Calculated properties

1. PbSe2Ta in P-6m2: r2SCAN+SOC calculated band gap 0.0 eV [expt.: band gap 0 eV (a metal, no gap)]